r2SCAN gives Sn₂Si₅ (space group C2/m) a lattice constant a of 17.72 Å, a lattice constant b of 4.072 Å and a lattice constant c of 9.990 Å. r²SCAN+SOC predicts that the Hf_Nb defect in RhNb (space group P4/mmm) (1 in 16) has a density of states within about 0.4 eV of the Fermi level of 0.826 states/eV per atom. DD-r²SCANH gives Bi₂CN₁₇ (space group P1) (middle pair) a computed widest gap near the Fermi level of 2.533 eV, a computed gap between filled and empty levels of 2.533 eV, a net spin moment of the cell of 2 μB and a largest spin moment on one atom of 0.412 μB. LDA predicts that ordered Sr₀.₂Ca₀.₈O (space group C2/m) has a hole mass (harmonic mean over directions) of 0.807 m_e. MACE-MPA-0 (machine-learned potential) gives Heusler AlCu₂Sc a volume of 15.0 Å³/atom. HSE06 gives CsLi2BiBr6 (space group R-3) an electron effective mass of 0.79 m_e. vdW-DF3-opt2 gives the (100) ZnBa₂AsSb surface (space group P2₁/m) (14.9 Å film) a computed band gap of 0.43 eV. HSE06 gives a sheet of HfMoSn2Se8 (space group C2/m) (1 layer) (remark: not the ground state) a density of states within about 0.2 eV of the Fermi level of 0.116 states/eV per atom, a spin polarisation near the Fermi level of 6.70 % and a largest spin moment on one atom of 1.812 μB. r2SCAN predicts that the Cr_Fe defect in FeMn (space group P6̄m2) (1 in 18) has a density of states within about 0.4 eV of the Fermi level of 1.147 states/eV per atom. PBEsol predicts that the Sb_Zn defect in ZnCd₂MgTe₄ (space group Pm) (1 in 4) has a computed widest gap near the Fermi level of 1.006 eV and a computed gap between filled and empty levels of 0.000 eV. PET-OMat-S (machine-learned potential) gives MgCaSr (space group P1̄) a volume of 40.4 Å³/atom. SevenNet-l3i5 (machine-learned potential) predicts that Ga₂V₆CN (space group C2/m) has a transverse speed of sound in a polycrystal of 3.207 km/s and an elastic Debye temperature of 466.6 K. PBEsol gives a neutral Ga vacancy in Sc2GaAlN4 (space group C2/m) (32-atom cell, from the pure elements) a formation energy of 5.72 eV. r²SCANh gives double perovskite caesium sodium bismuth chloride a computed widest gap near the Fermi level of 4.780 eV and a computed gap between filled and empty levels of 4.780 eV. When it is measured, the optical gap is 3.42 eV (UV-vis absorption). SevenNet-l3i5+D3(BJ) (machine-learned potential) gives a two-dimensional (2D) nanosheet of Sn₂HfSe₆ (space group P3̄1m) (2 layers) a cleavage energy of 0.36 J/m2. PBEsol predicts that the Se_O defect (next to 4 Gd) in Gd₂Sn₂O₇ (gadolinium stannate) (space group Fd3̄m) (1 in 28) has a net spin moment of the cell of 56 μB and a largest spin moment on one atom of 6.855 μB. PBEsol gives a (0001)-oriented film of Ni₆Sc₂Si (about 11 Å thick (on the ordered crystal's own axes), with Fe for the outermost Ni) a work function of 4.76 eV. r2SCAN gives the (110) SnZrTe₄ surface (space group Imma) (8.4 Å film) a surface energy of 0.20 J/m2. r2SCAN gives the neutral Sbᵢ defect in Ba₄Sb₃ (space group I4̄3d) (28-atom cell, Ba-rich) a formation energy of 2.84 eV. HSEsol predicts that the (001) RuP₃ surface (space group P1̄) (10.9 Å film) (remark: doubtful) has a work function of 5.21 eV. r2SCAN predicts that SnAuPd₄Cu₂ (space group Amm2) has a density of states within about 0.4 eV of the Fermi level of 0.333 states/eV per atom and an energy of mixing from Cu6AuSn and Pd6AuSn in the P-6m2 structure of -87.84 meV/atom. HSE06 predicts that the (112̄0) Zn₃CdSe₃Te surface (space group P3m1) (10.3 Å film) has a computed smallest direct gap of 2.182 eV. HSE06 gives the Se_Te defect in Y₄As₃Te (space group P6₃/mmc) (1 in 6) (remark: doubtful: it includes the strain energy of another functional's geometry) a substitution energy of -0.57 eV. PBEsol predicts that a (010)-oriented film of Ga₃NiMg₂ (about 8 Å thick (on the ordered crystal's own axes)) (remark: doubtful) has a density of states within about 0.2 eV of the Fermi level of 0.393 states/eV per atom.